{"compound": "LiGe₂VO₆", "space_group": "P-1", "experiment": "LiGe2VO6 (monoclinic pyroxene, antiferromagnetic, P21/c): ordered moment 1.14 μB (powder, for V, neutron scattering)", "method": "r2SCAN+U", "maximum local moment m_max [μB]": 1.42, "μ_0M_s [T]": 0.00, "energy advantage of parallel spin alignment over the best alternative arrangement [meV per magnetic atom]": -83.5}
{"compound": "NaAl3P2Se2", "space_group": "P-4m2", "method": "r2SCAN+rVV10", "calculated bandgap energy [eV]": 2.13}
{"compound": "CuErGe", "space_group": "P6₃mc", "method": "DFT (r2SCAN)", "formation enthalpy [eV/atom]": -0.77}
{"compound": "InAgCs₂Cl₆ double perovskite", "space_group": "Fm-3m", "method": "r2SCAN+rVV10", "net magnetic moment μ [μB per atom]": 0.00}
{"compound": "fergusonite NbLuO₄", "method": "DFT (r2SCAN)", "calculated density [g/cm^3]": 7.75, "energy above the lowest-energy combination of other phases [meV per atom]": -105, "E_coh [eV/atom]": 7.11}
{"compound": "Fe₄Mn₂LiS₈", "space_group": "P-42m", "method": "DFT (r2SCAN)", "net magnetic moment μ [μB per atom]": 0.60}
{"compound": "PbSnS2", "space_group": "Pmc21", "method": "r2SCAN+rVV10", "net magnetic moment μ [μB per atom]": 0.00}
{"compound": "VFe3Ni4", "space_group": "Cmmm", "method": "r2SCAN+rVV10", "cell volume per atom [Å³/atom]": 11.1}
{"compound": "PdCoCs₂F₆", "space_group": "P4/mmm", "system": "double counting: following, kelvin: 600", "method": "PBEsol+DMFT at 600 K, paramagnetic", "band gap of the paramagnetic state from DMFT [eV]": 3.6, "maximum persistent local magnetic moment along one axis in the paramagnetic state (DMFT) [μB]": 2.9, "largest instantaneous local magnetic moment along one axis from DMFT [μB]": 2.96}
{"compound": "CuY₂Si₃", "space_group": "P6/mmm", "method": "DFT (r2SCAN)", "formation enthalpy [eV/atom]": -0.79}
{"compound": "AlNaH₄", "space_group": "C2", "experiment": "AlNaH4 (phase not stated): density 1.28 g/cm³ (experimental density, tetragonal)", "method": "DFT (PBE)", "calculated density [g/cm^3]": 1.09, "E_coh [eV/atom]": 2.39}
{"compound": "BiTeI", "space_group": "P3m1", "experiment": "BiTeI (P-3m1): band gap 0.38 eV", "method": "hybrid DFT (HSE06)", "calculated minimum direct band gap [eV]": 1.63}
{"compound": "VCrLiO₃", "space_group": "C2/m", "method": "r2SCAN+U", "cell volume per atom [Å³/atom]": 9.2}
{"compound": "Fe₂SrO₂S₂", "space_group": "P-3m1", "method": "r2SCAN, by a search for non-collinear orders", "net magnetic moment (non-collinear calculation) [μB per formula unit]": 0.00}
{"compound": "Co₃Ta₄B₂", "space_group": "Cmmm", "method": "DFT (PBE)", "formation enthalpy [eV/atom]": -0.40}
{"compound": "MnCl₂", "space_group": "Pbcn", "method": "r2SCAN+U+rVV10", "cell volume per atom [Å³/atom]": 21.8}